PtRh<sub>2</sub>Cu (I4/mmm); r2SCAN; crystal density: 14.16 g cm⁻³; mean nearest-neighbour distance: 2.678 angstrom; cell length a: 3.797 angstrom; lattice constant c: 7.555 angstrom; mean Cu-site bond distance (CN = 12): 2.680 angstrom
HoBa<sub>2</sub>SbO<sub>6</sub> (Fm-3m), (001) plane strained biaxially by -4.5%; PBEsol (remark: not the ground state); crystal density: 7.878 g cm⁻³; mean nearest-neighbour distance: 2.144 angstrom; shortest O nearest-neighbour distance: 1.918 angstrom; d<sub>max</sub> from O to its first coordination shell: 2.270 angstrom; strain perpendicular to the (001) plane: 2.783 %
NaHTe (P2<sub>1</sub>/m); HSE06; crystal density: 3.448 g cm⁻³; mean nearest-neighbour distance: 2.051 angstrom; cell length a: 4.477 angstrom; b-axis length: 4.950 angstrom; lattice constant c: 6.730 angstrom; interaxial angle β in the conventional cell: 101.7 °
AuCa<sub>2</sub>As (R3m); r2SCAN; crystal density: 5.173 g cm⁻³; mean nearest-neighbour distance: 2.970 angstrom; cell length a: 4.306 angstrom; lattice constant c: 21.11 angstrom; mean Ca-site bond distance (CN = 6): 3.054 angstrom
SnAl<sub>2</sub>GaCo<sub>4</sub> (Pmmm); r2SCAN; crystal density: 8.005 g cm⁻³; mean nearest-neighbour distance: 2.471 angstrom; cell length a: 2.948 angstrom; b-axis length: 4.105 angstrom; lattice constant c: 8.196 angstrom; average distance between Al and its 8 nearest neighbours: 2.526 angstrom
LaYSnSe (R3m); r2SCAN; crystal density: 5.911 g cm⁻³; mean nearest-neighbour distance: 3.069 angstrom; cell length a: 4.386 angstrom; lattice constant c: 21.53 angstrom; mean Sn-site bond distance (CN = 6): 3.120 angstrom
HfTaC<sub>2</sub> (R3m); PBEsol; crystal density: 13.47 g cm⁻³; mean nearest-neighbour distance: 2.234 angstrom; cell length a: 3.151 angstrom; lattice constant c: 16.50 angstrom; mean Hf-site bond distance (CN = 6): 2.334 angstrom; vs experiment: Ta0.5Hf0.5C (alloy, rock salt, Fm-3m): density = 13.6 g/cm³ (X-ray diffraction)
BaZrO3 (R-3c); PBEsol; crystal density: 6.300 g cm⁻³; mean nearest-neighbour distance: 2.236 angstrom; cell length a: 5.912 angstrom; lattice constant c: 14.45 angstrom; average distance between Zr and its 6 nearest neighbours: 2.094 angstrom; vs experiment: BaZrO3 (cubic, Pm-3m): density = 6.26 g/cm³ (theoretical (X-ray) density)
AuAg2Zn (I-4m2); r2SCAN; crystal density: 12.02 g cm⁻³; mean nearest-neighbour distance: 2.843 angstrom; cell length a: 4.091 angstrom; lattice constant c: 7.896 angstrom; mean Ag-site bond distance (CN = 12): 2.859 angstrom
PtCdF<sub>6</sub> (R-3); r2SCAN; crystal density: 6.343 g cm⁻³; mean nearest-neighbour distance: 1.979 angstrom; lattice constant c: 14.67 angstrom; mean Cd-site bond distance (CN = 6): 2.231 angstrom; vs experiment: density = 6.28 g/cm³ (LiSbF6 type, powder), c = 14.603 Å (single crystal, X-ray diffraction)
CdMg<sub>5</sub>S<sub>6</sub> (Cm); HSE06; crystal density: 2.550 g cm⁻³; mean nearest-neighbour distance: 2.456 angstrom; cell length a: 6.978 angstrom; b-axis length: 12.09 angstrom; lattice constant c: 6.979 angstrom; interaxial angle β in the conventional cell: 109.5 °
LiLuTe2 (P3m1); PBEsol; crystal density: 6.193 g cm⁻³; mean nearest-neighbour distance: 2.788 angstrom; cell length a: 4.268 angstrom; lattice constant c: 7.430 angstrom; mean Lu-site bond distance (CN = 6): 3.008 angstrom
CuSr<sub>2</sub>Ge (Amm2); r2SCAN; crystal density: 4.510 g cm⁻³; mean nearest-neighbour distance: 2.792 angstrom; cell length a: 4.458 angstrom; b-axis length: 4.813 angstrom; lattice constant c: 10.69 angstrom; mean Cu-site bond distance (CN = 2): 2.435 angstrom
ordered Na<sub>0.8</sub>K<sub>0.2</sub>I (Immm); HSE06; crystal density: 3.483 g cm⁻³; mean nearest-neighbour distance: 3.248 angstrom; cell length a: 4.653 angstrom; b-axis length: 6.692 angstrom; lattice constant c: 23.44 angstrom; mean K-site bond distance (CN = 6): 3.432 angstrom
Ni<sub>10</sub>SnMn (C2/m); r2SCAN; crystal density: 9.190 g cm⁻³; mean nearest-neighbour distance: 2.474 angstrom; cell length a: 7.189 angstrom; b-axis length: 7.149 angstrom; lattice constant c: 5.642 angstrom; interaxial angle β in the conventional cell: 108.6 °
CaZrTeO6 (P312); r2SCAN; crystal density: 4.778 g cm⁻³; mean nearest-neighbour distance: 2.005 angstrom; cell length a: 5.372 angstrom; lattice constant c: 4.936 angstrom; mean Zr-site bond distance (CN = 6): 2.103 angstrom
Co (Pm-3n); r2SCAN; crystal density: 8.960 g cm⁻³; mean nearest-neighbour distance: 2.284 angstrom; cell length a: 4.437 angstrom; mean first-shell distance ⟨R⟩ for the Co site: 2.557 angstrom; vs experiment: Co (hexagonal, P63/mmc): density = 8.9 g/cm³ (298 K)
AuTa (Cmme); r2SCAN; crystal density: 17.83 g cm⁻³; mean nearest-neighbour distance: 2.831 angstrom; cell length a: 3.825 angstrom; b-axis length: 4.259 angstrom; lattice constant c: 8.644 angstrom; mean Ta-site bond distance (CN = 12): 2.923 angstrom
Ba<sub>4</sub>LiB<sub>3</sub>N<sub>6</sub> (Im-3m); HSE06; crystal density: 4.634 g cm⁻³; mean nearest-neighbour distance: 1.860 angstrom; cell length a: 7.841 angstrom; mean Ba-site bond distance (CN = 6): 2.840 angstrom; vs experiment: density = 4.564 g/cm³ (cubic, X-ray density), a = 7.88 Å (powder, X-ray diffraction)
ZnGe<sub>2</sub>O<sub>5</sub> (C2/c); HSE06; crystal density: 5.334 g cm⁻³; mean nearest-neighbour distance: 1.796 angstrom; cell length a: 7.231 angstrom; b-axis length: 8.114 angstrom; lattice constant c: 7.071 angstrom; interaxial angle β in the conventional cell: 119.2 °
ScNa2PS4 (P2/m); r2SCAN; crystal density: 2.675 g cm⁻³; mean nearest-neighbour distance: 2.600 angstrom; cell length a: 6.448 angstrom; b-axis length: 3.689 angstrom; lattice constant c: 6.863 angstrom; interaxial angle β in the conventional cell: 108.0 °
InPt<sub>5</sub>P (P4/mmm); r2SCAN; crystal density: 16.88 g cm⁻³; mean nearest-neighbour distance: 2.542 angstrom; cell length a: 3.963 angstrom; lattice constant c: 7.025 angstrom; mean In-site bond distance (CN = 12): 2.855 angstrom; vs experiment: a = 3.95, c = 6.981 Å (powder, Rietveld refinement)
InCu<sub>5</sub>F<sub>8</sub> (I-4); PBEsol; crystal density: 5.471 g cm⁻³
ordered Mg<sub>0.5</sub>Zn<sub>0.5</sub>O (P4/nmm), 2/2 superlattice; r2SCAN; crystal density: 5.304 g cm⁻³; mean nearest-neighbour distance: 2.100 angstrom; cell length a: 2.998 angstrom; lattice constant c: 8.476 angstrom; average distance between Mg and its 6 nearest neighbours: 2.111 angstrom; average distance between Zn and its 6 nearest neighbours: 2.128 angstrom